Computed values

Formula & Space group & System & lab value & Theory & Remark & Result \\
\hline
Co2Ni2GeSi & P4mm & - & - & r²SCAN & - & electronic density of states near the Fermi level (within about 0.2 eV) 0.650 states/eV per atom; spin polarisation of the electronic states near the Fermi level -75.97 %; maximum local spin moment 1.158 μB \\
alpha-Ti & P63/mmc & +1% biaxial strain in the (11-20) plane, other dimensions held & - & r²SCAN & - & electronic density of states near the Fermi level (within about 0.2 eV) 0.964 states/eV per atom; mean carrier speed at the Fermi energy 2.911 10⁵ m/s; elastic strain energy 1.768 meV atom⁻¹; mean in-plane stress σ∥ (positive = tensile) 2.593 GPa \\
Ga6CoBa & P4/mmm, tetragonal & at a pressure of 10 GPa & - & r²SCAN & - & electronic density of states near the Fermi level (within about 0.2 eV) 0.414 states/eV per atom \\
In2NiIr2Hf3Mg & Amm2, orthorhombic & - & - & HSE12s & - & electronic density of states near the Fermi level (within about 0.2 eV) 0.399 states/eV per atom \\
Ag2InSb & P4/mmm, tetragonal & - & - & PBEsol & - & electronic density of states near the Fermi level (within about 0.2 eV) 0.448 states/eV per atom; mean carrier speed at the Fermi energy 8.963 10⁵ m/s \\
Co2B & P63/mmc, hexagonal & - & Co2B (I4/mcm): ordered moment 0.764 μB (for Co, saturation magnetization) & SCAN & - & electronic density of states near the Fermi level (within about 0.2 eV) 0.430 states/eV per atom; spin polarisation of the electronic states near the Fermi level 0.77 %; maximum local spin moment 1.328 μB \\
SnNbS4 & C2/m, monoclinic & - & - & r2SCAN+D3(BJ) & - & electronic density of states near the Fermi level (within about 0.2 eV) 0.423 states/eV per atom \\
L12 Cu3Ag & Pm-3m & - & - & PBEsol & - & electronic density of states near the Fermi level (within about 0.2 eV) 0.334 states/eV per atom; mean carrier speed at the Fermi energy 8.860 10⁵ m/s; Voigt–Reuss–Hill shear modulus 51.22 GPa; Hill-averaged Young's modulus 138.0 GPa; c11 187.7 GPa; c12 132.4 GPa \\
A15 CoV3 & - & uniaxial strain ε = -1% along [001] & - & HSE06 & - & electronic density of states near the Fermi level (within about 0.2 eV) 0.342 states/eV per atom; elastic strain energy 1.556 meV atom⁻¹; σ (uniaxial, tension positive) -4.180 GPa \\
VGe2 & I4/mmm & - & - & SCAN & - & electronic density of states near the Fermi level (within about 0.2 eV) 0.415 states/eV per atom; mean carrier speed at the Fermi energy 5.116 10⁵ m/s \\
TiZr2C2 & Immm & +2% biaxial strain in the (001) plane & - & PBEsol & - & electronic density of states near the Fermi level (within about 0.2 eV) 0.511 states/eV per atom; elastic strain energy 14.44 meV atom⁻¹; mean in-plane stress σ∥ (positive = tensile) 7.946 GPa \\
CdTa3N & Cmcm, orthorhombic & - & - & r²SCAN & - & electronic density of states near the Fermi level (within about 0.2 eV) 0.334 states/eV per atom \\
Ga6PtCa & P4/mmm, tetragonal & (001) biaxial strain, ε = +0.5% & - & vdW-DF-C09 & - & electronic density of states near the Fermi level (within about 0.2 eV) 0.274 states/eV per atom \\
CuUP2 & I4/mmm, tetragonal & (001) biaxial strain, ε = +1.5% & - & PBEsol+SOC & doubtful & electronic density of states near the Fermi level (within about 0.2 eV) 1.414 states/eV per atom; maximum local spin moment 0.927 μB; largest magnitude of the atomic orbital moment μL 1.169 μB \\
SnSe & P63/mmc, hexagonal & - & - & WC & - & electronic density of states near the Fermi level (within about 0.2 eV) 0.211 states/eV per atom; mean carrier speed at the Fermi energy 6.782 10⁵ m/s \\
AlGaNAs & P3m1, trigonal & - & - & LAK & - & electronic density of states near the Fermi level (within about 0.2 eV) 0.098 states/eV per atom \\